Computed values

[WC] tetragonal MgCdCo2Ni2In2 (space group P-4m2, No. 115), superlattice with 1/1 periodicity: density of states within about 0.4 eV of the Fermi energy = 0.720 states/eV per atom, spin polarisation in the vicinity of the Fermi level = -10.72 %, maximum atom-resolved spin moment = 0.414 Bohr magnetons
[r2SCAN+SOC] tetragonal LaCo2BC (space group I4mm, No. 107): density of states within about 0.4 eV of the Fermi energy = 0.389 states/eV per atom
[r2SCAN+rVV10] VMoSe2Te2 (space group P3m1): density of states within about 0.4 eV of the Fermi energy = 0.283 states/eV per atom, spin polarisation in the vicinity of the Fermi level = 20.51 %, maximum atom-resolved spin moment = 1.267 Bohr magnetons
[DFT (PBEsol)] Heusler FeCo2Ge (space group Fm-3m, No. 225): density of states within about 0.4 eV of the Fermi energy = 1.142 states/eV per atom, spin polarisation in the vicinity of the Fermi level = -66.67 %, polycrystalline shear modulus in the Voigt-Reuss-Hill approximation = 70.33 GPa, isotropic Young's modulus in the Voigt–Reuss–Hill (VRH) scheme = 189.6 GPa, elastic tensor component C11 = 248.2 GPa, elastic tensor component C12 = 188.1 GPa
[r2SCAN meta-GGA] tetragonal ScCu2Ag2Sn (space group P-4m2, No. 115), superlattice with 2/2 periodicity: density of states within about 0.4 eV of the Fermi energy = 0.406 states/eV per atom
[r2SCAN+D3(BJ)+SOC] PdTe2 (space group P-3m1): density of states within about 0.4 eV of the Fermi energy = 0.480 states/eV per atom
[BLYP] orthorhombic MgHfZrIn (space group Pmma, No. 51), superlattice with 1/1 periodicity: density of states within about 0.4 eV of the Fermi energy = 0.851 states/eV per atom
[DFT (PBEsol)] rhombohedral Pt2Mg3Ag3 (space group R-3m, No. 166), superlattice with 1/1 periodicity: density of states within about 0.4 eV of the Fermi energy = 0.357 states/eV per atom, polycrystalline shear modulus in the Voigt-Reuss-Hill approximation = 41.50 GPa, isotropic Young's modulus in the Voigt–Reuss–Hill (VRH) scheme = 111.2 GPa, ν_VRH = 0.340, longitudinal wave velocity of the polycrystalline aggregate = 4.141 km/s, polycrystalline transverse sound velocity = 2.040 km/s
[HISS] Ni6MnBi (space group Fm-3m), 1 + 1 superlattice: density of states within about 0.4 eV of the Fermi energy = 0.285 states/eV per atom, spin polarisation in the vicinity of the Fermi level = -16.92 %, maximum atom-resolved spin moment = 4.071 Bohr magnetons
[LDA+SOC] AlB2-type CrB2: density of states within about 0.4 eV of the Fermi energy = 0.913 states/eV per atom, maximum atom-resolved spin moment = 0.000 Bohr magnetons; vs experiment: ordered moment = 0.5 μB (hexagonal C32 (AlB2-type), single crystal, for Cr, neutron scattering)
[r2SCAN meta-GGA] orthorhombic Sc8FeRuCo2 (space group P2_12_12, No. 18), superlattice with 2/2 periodicity: density of states within about 0.4 eV of the Fermi energy = 0.969 states/eV per atom
[DFT (PBEsol)] tetragonal Ca2Co2SnSi (space group P4mm, No. 99), superlattice with 1/1 periodicity: density of states within about 0.4 eV of the Fermi energy = 0.788 states/eV per atom